Formula	Symmetry	Case	Functional	Result	experiment
LaAs2 (lanthanum diarsenide)	P2_1/c	-	HSE	theoretical minimum direct energy gap 1.23 eV; theoretical energy gap including spin-orbit interaction 0.39 eV	-
murdochite-type MnMg6O8 (211) surface	-	-	r2SCAN+U	specific surface energy 2.31 J/m2	-
VNi3Te4	P-43m	-	r²SCAN	E_form -0.26 eV per atom	-
Ba2CoO4	Pnma	-	r2SCAN+U	magnetic moment per atom 0.00 μB/atom	-
AlAgSeS	Cc	-	DD-r2SCANH with spin-orbit coupling	theoretical E_gap 3.20 eV	-
FeGa3 (iron trigallide)	P4_2/mnm	(111) facet, non-spin-polarized	r²SCAN	specific surface energy 1.39 J/m2	-
VInO3	Pnma	-	G₀W₀@HSE06	smallest same-spin direct gap from G0W0 on top of HSE06 2.35 eV; splitting between majority- and minority-spin conduction band edges in HSE06-based G0W0 0.00 eV; G0W0 quasiparticle band gap with an HSE06 starting point 2.21 eV; VBM exchange splitting ΔE_ex (G₀W₀/HSE06) 0.00 eV	-
Al3GaN4	Pm	-	HSE	theoretical minimum direct energy gap 4.93 eV; theoretical energy gap including spin-orbit interaction 4.92 eV	Al0.75Ga0.25N (alloy, wurtzite, P63mc): band gap 5.25 eV (film, 300 K, deep-UV photoluminescence)
LaFe2H6	P6/mmm	(10-11) surface	r²SCAN	work function φ 3.59 eV	-
GaCo2La	Pmma	-	GGA-PBEsol	volume 16.9 Å³/atom	-
NaCl-type manganese mononitride	-	-	PBEsol+DMFT at 600 K, paramagnetic	maximum DMFT instantaneous local moment √⟨m_z²⟩ 3.89 μB; maximum persistent local moment μ_loc (one Cartesian component, paramagnetic DMFT) 3.71 μB; PM-state E_gap (DMFT) 0.0 eV	-
Ni5Fe	C2/m	-	PBEsol+DMFT at 600 K with a fixed double counting	percentage of magnetic-ion-derived states at the poorer edge of the DMFT gap E_g, reported as 0 if E_g is zero or set by a wide band 0.00 %	-
Mo2CaO4	Fd-3m	-	r2SCAN+U	volume 13.7 Å³/atom	-
CaCs2Br4	I4/mmm	-	r2SCAN+rVV10	theoretical E_gap 4.99 eV	-
Mn2ZnC	P63/mmc	-	r²SCAN	bulk modulus B 140 GPa	-
CuC2N2H10Cl4	P2_1/c	-	r2SCAN+rVV10	D_calc 2.15 g/cm^3; energy above the convex hull of competing phases 54 meV atom⁻¹; E_coh per atom 3.59 eV per atom	-